monoclinic ZnNaKO2 (C2/c) by HSE06 hybrid DFT -> V/N 15.1 Å³/atom [experimental value: ZnNaKO2 (P21/c): volume 15.13 Å³/atom (diffraction)]
tetragonal AlO (I4/mmm) by SevenNet-l3i5 (machine-learned potential) -> V/N 13.4 Å³/atom
monoclinic Cd3Mg2S5 (Cm) by PET-OMat-S (machine-learned potential) -> V/N 24.9 Å³/atom
tetragonal GaAgAu2 (P4/mmm) by r2SCAN meta-GGA -> V/N 17.4 Å³/atom
hexagonal ZnMgO2 (P-6m2), P = 1.5 GPa by rigid-ion Morse (force field) -> V/N 10.9 Å³/atom
cubic InCsCl3 (Fm-3m) by AM05 -> V/N 33.7 Å³/atom
tetragonal CuPt2W (P4/mmm), under biaxial strain of +0.75% in the (100) plane by DFT (PBEsol) -> V/N 14.3 Å³/atom
tetragonal MnAgSe2 (I-42d) by DFT-LDA (remark: not the ground state) -> V/N 21.9 Å³/atom
cubic CdSrRb2Cl6 (Fm-3m) by optB88-vdW -> V/N 32.0 Å³/atom
K2PtS2 (Immm), +2% biaxial strain in the (010) plane by DFT (PBEsol) -> V/N 24.2 Å³/atom [experimental value: unstrained K2PtS2 (Immm): volume 23.82 Å³/atom (diffraction)]
IrN2 (P21/c), +1.5% uniaxial strain along [100] by GAM -> V/N 9.5 Å³/atom
BiAuTe2 (R-3m) by BLYP -> V/N 44.3 Å³/atom
TiZrTa2Ge2 (I4mm) by DFT (PBEsol) -> V/N 17.5 Å³/atom
A15 IrMo3 by DFT-LDA -> V/N 14.9 Å³/atom
ZnSiSb2 (I-42d) by PET-MAD-S 1.6 (machine-learned potential) -> V/N 27.5 Å³/atom
orthorhombic In5As3SO2 (Pmm2), uniaxially strained by +1.6% along [100] by PET-OMat-S (machine-learned potential) -> V/N 27.5 Å³/atom
orthorhombic Ga3AlCo4Y2 (Amm2) by MACE-MPA-0 (machine-learned potential) -> V/N 16.4 Å³/atom
orthorhombic CuCdLa2 (Amm2) by PET-OMat-S (machine-learned potential) -> V/N 28.0 Å³/atom
tetragonal AgCu5Si (P4/mmm) by MS-PBEl -> V/N 13.3 Å³/atom
cubic In2Ni (Fm-3m) by PET-OMAD-S (machine-learned potential) -> V/N 19.2 Å³/atom
cubic PbMo3 (Pm-3n) by r2SCAN meta-GGA -> V/N 17.1 Å³/atom
rhombohedral Ge3Si (R-3m) by r2SCAN meta-GGA -> V/N 22.1 Å³/atom
BeZn3S2Se2 (Amm2) by r²SCAN+rVV10 -> V/N 19.5 Å³/atom
Mo2Cr3Fe (R-3m), -3% uniaxial strain along [11-20] by HSE06 hybrid DFT -> V/N 12.3 Å³/atom
tetragonal AlCs2H5 (P4/mmm) by PET-OMAD-S (machine-learned potential) -> V/N 18.9 Å³/atom
Ga2At3 (I41/amd), +0.75% biaxial strain in the (110) plane by DFT-LDA -> V/N 34.9 Å³/atom
InAl3SbAs3 (P3m1), -3% biaxial strain in the (10-10) plane by DFT-LDA -> V/N 24.0 Å³/atom
Li3Rh6Si2Ge (Immm) by r²SCAN+rVV10 -> V/N 12.0 Å³/atom
monoclinic GaAgSTe (Cc) by HSE06 hybrid DFT -> V/N 26.0 Å³/atom
rhombohedral B5P3NSb (R3m) by PET-OMat-S (machine-learned potential) -> V/N 11.9 Å³/atom
orthorhombic Zn3AuIr2 (Cmmm) by PET-OMAD-S (machine-learned potential) -> V/N 13.9 Å³/atom
monoclinic SnAlV2Ta2 (C2/m) by r²SCAN+D3(BJ) -> V/N 16.1 Å³/atom